When cubic SnPdZr in F-43m is calculated with WC, the calculated band-gap energy is 0.50 eV.

When bcc aluminum is calculated with PBE, the electronic density of states at the Fermi level N(EF) is 0.421 states/eV per atom, the average band velocity magnitude at EF is 16.46 10⁵ m/s and the total energy with respect to the face-centered cubic phase is 100.7 meV per atom.

We ran PBEsol on monoclinic BiMnS2Cl in C2/m (+3% (001) biaxial strain) and found that its unit-cell parameter a is 12.62 Å, its length of lattice vector b is 3.950 Å, its cell length c is 8.983 Å, its crystallographic density Dx is 5.393 g/cm^3, its ⟨dNN⟩ is 2.542 Å and its shortest Bi–X distance (X in the first shell) is 2.619 Å.

We ran SCAN on rock-salt SnSe in Fm-3m and found that its K0 is 54 GPa. As measured, SnSe (GeS-type orthorhombic (Phase I), Pnma) has a bulk modulus of 39.8 GPa (powder, 300 K, EOS fit to synchrotron XRD P-V data).

We ran LDA+U on monoclinic H4CoO2BrCl in Cm (AFM, alternating (001) planes) (remark: doubtful) and found that its V/N is 12.9 Å3/atom.

We ran PBEsol on trigonal ordered Mg0.125Zn0.875O in P3m1 (-3% (0001) biaxial strain) and found that its harmonic mean of the directional hole effective masses is 0.576 m_0 and its mean in-plane stress σ∥ (positive = tensile) is -6.761 GPa.

When monoclinic MoW3Se4Te3S in Pm is calculated with PBE+D3(BJ), the harmonic mean of the directional hole effective masses is 1.112 m_0.

When tetragonal PbSiGe2 in P-4m2 is calculated with PBEsol, the density of states within about 0.2 eV of the Fermi energy is 0.090 states/eV per atom.